First-principles data

## rock salt MgS in Fm-3m, cubic
PBEsol results
remark: without LO-TO splitting
maximum zone-center phonon frequency (no LO-TO splitting): 246 1/cm
experiment: highest zone-centre phonon 240 cm⁻¹ (infrared spectroscopy)

## TaTiC₂ in P-6m2, hexagonal
PBEsol results
volume: 12.4 Å³ per atom

## GaBP2 in P3m1, -2% biaxial strain in the (0001) plane
PBEsol results
bulk modulus: 125 GPa

## ScAu₂ in I4/mmm, tetragonal
r2SCAN results
electron-phonon resistivity at 300 K: 10.1 micro-ohm cm

## half-Heusler ScAuSn in F-43m, at 1 GPa
PBEsol results
lattice constant a: 6.400 angstrom
ρ_calc: 9.138 g/cc
nearest-neighbor distance averaged over all atoms: 2.771 angstrom
shortest Au nearest-neighbour distance: 2.771 angstrom
maximum distance from Au to its first-shell neighbors: 2.771 angstrom
volumetric change: -0.937 %
experiment: ScAuSn (MgAgAs type, F-43m) at ambient pressure: a = 6.419 Å

## HfMoN₂ in P-6m2, hexagonal
r2SCAN results
bulk modulus: 304 GPa

## CsSnAs in P6₃mc, hexagonal
PBEsol+D3(BJ) results
direction-averaged hole mass mh (harmonic mean): 0.227 mₑ
GH: 18.16 GPa
VRH Young's modulus: 45.57 GPa
elastic modulus C11: 51.77 GPa
elastic modulus C12: 21.73 GPa

## BaS in Fm-3m, cubic, on the lattice of PbS
PBEsol results
nearest-neighbor distance averaged over all atoms: 2.950 angstrom
Ba-site bond length averaged over the 6 nearest neighbours: 2.950 angstrom

## In₃Sb₂As in P3m1, trigonal
PBEsol results
ρ_calc: 5.665 g/cc
nearest-neighbor distance averaged over all atoms: 2.726 angstrom
lattice constant a: 4.507 angstrom
lattice parameter c: 11.04 angstrom
Sb-site bond length averaged over the 4 nearest neighbours: 2.795 angstrom

## TiWIrCu in P4mm
PET-OMAD-S (machine-learned potential) results
enthalpy of formation: -0.16 eV atom⁻¹

## zinc blende AlP in F-43m, cubic, +2.4% biaxial strain in the (001) plane, other dimensions held
PBEsol results
nearest-neighbor distance averaged over all atoms: 2.406 angstrom
shortest P nearest-neighbour distance: 2.406 angstrom
maximum distance from P to its first-shell neighbors: 2.406 angstrom

## CsCl-type ZrRu
LDA results
volume: 16.6 Å³ per atom
experiment: volume 17.21 Å³/atom (diffraction)

## elpasolite K₂NaAlF₆
PBEsol results
bulk modulus: 50 GPa

## MoSi3C4 in P3m1
r2SCAN results
lattice constant a: 3.094 angstrom
lattice parameter c: 10.59 angstrom
ρ_calc: 4.319 g/cc
nearest-neighbor distance averaged over all atoms: 1.903 angstrom

## osbornite (TiN), at 4.5 GPa
r2SCAN results
electron-phonon resistivity at 300 K: 15.6 micro-ohm cm
experiment: TiN (rock-salt, Fm-3m) at ambient pressure: resistivity 25 μΩ cm

## LuAsO₃ in R-3c, rhombohedral
SevenNet-l3i5 (machine-learned potential) results
volume: 13.6 Å³ per atom

## ilmenite-type MgGeO₃ in R-3, rhombohedral, at 12 GPa
PBEsol results
remark: without LO-TO splitting
maximum zone-center phonon frequency (no LO-TO splitting): 744 1/cm
experiment: MgGeO3 (R-3) at ambient pressure: highest zone-centre phonon 719 cm⁻¹ (powder, 293 K, Raman spectroscopy)

## BeZnS₂ in P3m1, trigonal
PBE results
volume: 17.3 Å³ per atom

## rock salt KCl in Fm-3m, cubic, at 8 GPa
PET-OMAD-S (machine-learned potential) results
volume: 23.9 Å³ per atom
experiment: KCl (Fm-3m) at ambient pressure: volume 31.15 Å³/atom (diffraction)

## SrGaSnH in P3m1, trigonal
PET-OMAD-S (machine-learned potential) results
elastic modulus C44: 30.50 GPa
polycrystalline Poisson's ratio ν (Hill average): 0.230
polycrystalline longitudinal sound velocity: 3.809 km/s
vt (polycrystal): 2.256 km/s
elastic Debye temperature θD: 269.0 K

## half-Heusler NbRuSb in F-43m
PBEsol results
GH: 71.32 GPa
VRH Young's modulus: 189.8 GPa
elastic modulus C11: 283.2 GPa
elastic modulus C12: 137.9 GPa
elastic modulus C44: 70.43 GPa
highest Γ-point phonon frequency of the simulation cell: 253.4 1/cm

## NaInO2 in R-3m, -2.25% uniaxial strain along [0001], other dimensions held
PBE+D4 results
strain energy Es: 3.267 meV per atom
uniaxial stress (tension positive): -3.333 GPa

## rock salt SrS in Fm-3m, cubic
PBE results
GH: 32.36 GPa
VRH Young's modulus: 79.45 GPa
elastic modulus C11: 108.1 GPa
elastic modulus C12: 18.84 GPa
elastic modulus C44: 26.03 GPa
highest Γ-point phonon frequency of the simulation cell: 211.1 1/cm

## B2 RuSi
PET-OMat-S (machine-learned potential) results
enthalpy of formation: -0.62 eV atom⁻¹
experiment: RuSi (phase not stated): formation enthalpy -67 kJ/mol (298 K)

## alpha-AlH₃, +1% biaxial strain in the (10-10) plane
PBEsol results
bulk modulus: 37 GPa
experiment: unstrained AlH3 (R-3c): bulk modulus 40 GPa

## cubic Li₂S, +3% biaxial strain in the (110) plane
PBEsol results
remark: doubtful
nearest-neighbor distance averaged over all atoms: 2.458 angstrom
shortest Li nearest-neighbour distance: 2.458 angstrom
maximum distance from Li to its first-shell neighbors: 2.513 angstrom

## ReC₂ in P6₃/mmc, hexagonal, on the lattice of ReB2
PBEsol results
nearest-neighbor distance averaged over all atoms: 1.966 angstrom
C-site bond length averaged over the 3 nearest neighbours: 1.830 angstrom

## body-centered cubic Mo, at 5 GPa
vdW-DF-C09 results
theoretical Eg: 0.00 eV
experiment: Mo (Im-3m) at ambient pressure: band gap 0 eV (a metal, no gap)

## Ta₂RhAl₅ in P4/mmm, tetragonal
PET-OMat-S (machine-learned potential) results
elastic modulus C44: 68.13 GPa
polycrystalline Poisson's ratio ν (Hill average): 0.305
polycrystalline longitudinal sound velocity: 5.381 km/s
vt (polycrystal): 2.852 km/s
elastic Debye temperature θD: 376.9 K

## Li₃Sb in Fm-3m, cubic, +0.8% biaxial strain in the (001) plane
MS2 results
direction-averaged hole mass mh (harmonic mean): 0.298 mₑ
strain energy Es: 0.297 meV per atom
mean biaxial stress (tension positive): 0.346 GPa

## B₂NP in Cm, monoclinic
GFN1-xTB (tight binding) results
frequency of the lowest Γ-point optical mode (negative values denote imaginary frequencies): 260.9 1/cm

## HfSiC₂ in P3m1, trigonal
PBE results
frequency of the lowest Γ-point optical mode (negative values denote imaginary frequencies): 164.3 1/cm